compound, space group, case, theory, remark, V/N [Å³ per atom], observed
CaCo₂SiGe, #42, -, DFT-PBEsol, -, 15, -
Zn3Sn2SiP6, C2, -, r²SCAN+rVV10, -, 21, -
intermetallic Ta₂WAl₃, #166, -, DFT-PBEsol, -, 16, -
NiSc₂SiO₆, #148, -, DFT-PBEsol, -, 10, -
TaRuN (tantalum ruthenium nitride), #129, -, optPBE-vdW, -, 12, -
MgCu2-type BaPt₂, -, -, DFT-r2SCAN, -, 21, -
intermetallic ScCuPb, #216, -, DFT-r2SCAN, -, 21, -
intermetallic CaLaPrZn, #139, -, PET-OMat-S (machine-learned potential), -, 33, -
GaAsO₃, #160, -, PET-MAD-S 1.6 (machine-learned potential), -, 12, -
Ga5AlP2Sb4, P3m1, -, PET-OMAD-S (machine-learned potential), -, 26, -
Sr2MgSb2, Cmc21, -1.6% uniaxial strain along [001], DFT-HSE06, -, 34, -
CaAuSi₃ (calcium gold silicide), #107, -, rev-vdW-DF2, -, 19, -
Sr₂GeO₄, #11, -, r²SCAN+D3(BJ)-ATM, -, 16, -
K₄GaI₅ (potassium gallium iodide), #79, -, PET-MAD-S 1.6 (machine-learned potential), -, 43, -
Ag2InGaSe2Te2, C2, +2% biaxial strain in the (001) plane, r²SCAN+rVV10, -, 29, -
intermetallic CaMgPb, #129, at 2 GPa, r²SCAN+SOC, -, 27, -
AgAl, P2/m, -, rev-vdW-DF2, -, 17, AgAl (R-3m): volume 17.18 Å³/atom (diffraction)
half-Heusler HfPdSn, #216, +2.4% biaxial strain in the (111) plane, DFT-PBEsol, -, 21, unstrained HfPdSn (F-43m): volume 20.83 Å³/atom (diffraction)
NiSe₆I₂, #2, -, rVV10, -, 28, -
In₂ZrCl₆ (indium zirconium chloride), #164, -, DFT-PBEsol, -, 28, -
AlBN₂, #115, -, PET-OMat-S (machine-learned potential), -, 8, -
Ni4Ag, Immm, -, SevenNet-l3i5 (machine-learned potential), doubtful: it relaxed to a cell whose proportions differ from the given one's by over 8%, 12, -
galena (PbS), Fm-3m, -, DFT (LDA), -, 25, "volume 25.91 Å³/atom (150 K, diffraction)"
Ca₂SnO₄ (calcium tin oxide), #55, at 12 GPa, DFT-HSE06, -, 12, Ca2SnO4 (Pbam) at ambient pressure: volume 13.02 Å³/atom (diffraction)